crystal  space group  case  method  ΔE_f [eV/atom]  observed
SrCu(AsO4)F  P212121  -  r²SCAN+U  -2.13  -
CaV4S8  Cm  -  DFT (r2SCAN)  -1.31  -
LaCuSi  P63/mmc  -  DFT-PBEsol  -0.62  -
BeAu2GeSe4  I-4  -  DFT (r2SCAN)  -0.26  -
Pt3In7  Im-3m  -  DFT (r2SCAN)  -0.54  -
CuGa2AsS2  I-4m2  -  DFT (r2SCAN)  -0.59  -
InGeTe  R-3m  -  vdW-DF-cx  -0.14  -
Ce3SbTe2  P-3m1  -  r²SCAN+rVV10  -1.59  -
Ta2Nb2C3  C2/m  -  DFT (r2SCAN)  -0.69  -
MgTe  F-43m  -  DFT (r2SCAN)  -1.06  MgTe (P63mc): formation enthalpy = -208 kJ/mol (powder, tabulated experimental enthalpy)
Ni3InN  Pm-3m  -  r²SCAN+rVV10  -0.17  -
GaSiO3  I41/a  no spin  DFT (r2SCAN)  -2.39  -
Mn3Co20B6  Fm-3m  -  DFT (r2SCAN)  -0.13  -
BaPt2Sb2  C2/m  -  r²SCAN+rVV10  -0.90  -
BSe  R-3m  -  r²SCAN+rVV10  -0.23  -
Ga2AlAsSe3  Cm  -  HSEsol  -0.70  -
Ag2CdGeO4  I-4  -  DFT (r2SCAN)  -1.02  -
Ba2BiNbO6  R-3  -  DFT (r2SCAN)  -2.69  -
CaAg2(CO3)2  R-3  -  optB86b-vdW  -1.50  -
RuPt7  Fm-3m  -  DFT (r2SCAN)  0.02  -
Ac3Cu2Si4  C2/m  -  DFT (r2SCAN)  -0.68  -
Sc4SiN3  P63/mmc  -  DFT (r2SCAN)  -1.78  -
CePa2O7  R-3m  -  r²SCAN+rVV10  -3.85  -
Y2C electride  R-3m  -  r²SCAN+D4  -0.42  -